Computed values

[PBEsol] hexagonal RbZnP in P63/mmc: volume per atom = 25.5 A^3/atom
[PBEsol] orthorhombic Si3CSn2 in Imm2: vt (polycrystal) = 2.840 km/s, Debye temperature ΘD from the average sound velocity = 346.2 K
[BLYP] tetragonal Sc2AuIn in P4/mmm: volume per atom = 22.0 A^3/atom
[HSE06] tetragonal TaNi2Al in P4/mmm (remark: doubtful): average electron speed at the Fermi level = 5.722 10⁵ m/s
[HSE06] rhombohedral ordered Ba0.75Ca0.25Si2 in R32: formation energy from the elements = -0.37 eV/atom
[PBEsol] orthorhombic PtSi2 in Cmce, at the lattice parameters of NiSi2: N(E) within ~0.4 eV of EF = 0.248 states/eV per atom
[LDA] hexagonal boron nitride in P-6m2: volume per atom = 8.6 A^3/atom; vs measured: BN (F-43m): volume 5.91 Å³/atom (diffraction)
[LDA] monoclinic Al3SeS in P2/m: calculated band gap = 0.00 eV
[r2SCAN] trigonal MgSnSe2 in P-3m1: ρ_calc = 5.131 g/cm3, ⟨dNN⟩ = 2.841 angstrom, a-axis length = 4.027 angstrom, unit-cell parameter c = 6.934 angstrom, avg. NN distance at the Sn site (6 neighbors) = 3.034 angstrom
[r2SCAN] fergusonite lanthanum orthoniobate in C2/c, +2% (010) biaxial strain, out-of-plane dimension fixed: total (electronic + ionic) dielectric constant = 21.6; vs measured: unstrained LaNbO4 (C2/c): static permittivity 19.3 (ceramic, microwave frequency)
[r2SCAN] cubic Pt2Mg3In in Pn-3m: volume per atom = 20.6 A^3/atom
[PBEsol] Hf2CrN3 in Immm, +1.5% biaxial strain in the (001) plane: net magnetization = 0.37 μ_B/atom
[PBEsol] trigonal LaAgCdAs2 in P3m1: wavenumber of the lowest-lying optical phonon at the Brillouin zone centre (negative if imaginary) = 58.43 1/cm
[r2SCAN] tetragonal BaMgZnGa2 in I-4m2, [110] axis strained uniaxially by +1%: a-axis length = 4.598 angstrom, unit-cell parameter c = 11.28 angstrom, ρ_calc = 5.106 g/cm3, ⟨dNN⟩ = 2.845 angstrom, shortest Ga–neighbor distance in the first coordination shell = 2.618 angstrom, longest Ga–neighbour distance in the first coordination sphere = 2.751 angstrom
[PBEsol] monoclinic copper dialuminide in P2/m: resistivity ρ at 300 K = 6.3 μΩ·cm; vs measured: CuAl2 (θ, body-centred tetragonal, I4/mcm): resistivity 7 μΩ cm (293 K)
[LDA] monoclinic Ca2AlGaSb2O10 in C2: conduction-band effective mass = 0.38 m_0
[PBEsol] tetragonal HfRh2Pd in P4/mmm: N(E) within ~0.2 eV of EF = 0.884 states/eV per atom, average electron speed at the Fermi level = 3.839 10⁵ m/s, G_VRH = 116.8 GPa, modulus of elasticity (Hill average) = 299.8 GPa, C11 = 344.8 GPa, C12 = 166.5 GPa
[PET-OMat-S (machine-learned potential)] rhombohedral SrMoF6 in R-3: C44 = 39.99 GPa, Poisson's ratio (Hill) = 0.333, polycrystalline longitudinal sound velocity = 4.957 km/s, vt (polycrystal) = 2.479 km/s, Debye temperature ΘD from the average sound velocity = 297.1 K
[HSE06] tetragonal Ga2GeTe in I-42d, under 4 GPa pressure: calculated Eg (direct) = 1.427 eV
[PET-OMat-S (machine-learned potential)] cubic Li2AuCl in Fm-3m (remark: doubtful: the cell is unstable against strain in DFT): C11 = 81.26 GPa, C12 = 6.13 GPa, C44 = -7.67 GPa
[PBEsol] tetragonal BeAl2SiN4 in I-42m (remark: doubtful): hole effective mass (harmonic mean over directions) = 0.714 m_0
[HSE06] CsAgTe in P4/nmm (remark: without LO-TO splitting): highest phonon wavenumber at q = 0 (without LO–TO splitting) = 101 1/cm
[PBEsol] AuAg3In2 in Pm: polycrystalline longitudinal sound velocity = 3.418 km/s, vt (polycrystal) = 1.521 km/s, Debye temperature ΘD from the average sound velocity = 193.3 K
[TPSS] cubic TiW2 in Fd-3m: calculated band gap = 0.00 eV